DFT results

cubic ordered Y3In0.5Ga0.5C (Fm-3m, #225) was studied in DFT (PBEsol), where its bulk elastic modulus equals 84 GPa.

Within SevenNet-l3i5 (machine-learned potential), monoclinic Al5CuPt (Cm, #8) is found to have a bulk elastic modulus of 113 GPa.

Within MACE-MPA-0 (machine-learned potential), BiTiO3 (R3m) is found to have a bulk elastic modulus of 107 GPa.

In experiments on HgGa2Se4 (I-4), the bulk modulus is 39 GPa (powder, high-pressure XRD to 13.2 GPa in methanol-ethanol). Within DFT (PBE), defect chalcopyrite HgGa2Se4 (I-4) is found to have a bulk elastic modulus of 31 GPa.

Within DFT (PBE), NaInF4 (R-3m) is found to have a bulk elastic modulus of 58 GPa.

Within MACE-MPA-0 (machine-learned potential), BaAl2ZrO6 (P4/mmm) is found to have a bulk elastic modulus of 175 GPa.

monoclinic NiCoFe2B2 (Cm, #8) was studied in SevenNet-0 (machine-learned potential), where its bulk elastic modulus equals 201 GPa.

Ba2ZrNbO6 (P4/mmm) was studied in MACE-MPA-0 (machine-learned potential), where its bulk elastic modulus equals 151 GPa.

rhombohedral TiMg2SiO6 (R3, #146) was studied in rigid-ion Morse (force field), where its bulk elastic modulus equals 177 GPa.

Within DFT-LDA, In4Se3S (P3m1) is found to have a bulk elastic modulus of 34 GPa.

As measured, InSb (F-43m) has a bulk modulus of 47 GPa (zincblende). zincblende indium antimonide (F-43m, #216) was studied in r2SCAN+rVV10, where its bulk elastic modulus equals 45 GPa.

rhombohedral ordered Hf0.6Zr0.4N (R-3m, #166) was studied in PET-OMat-S (machine-learned potential), where its bulk elastic modulus equals 246 GPa.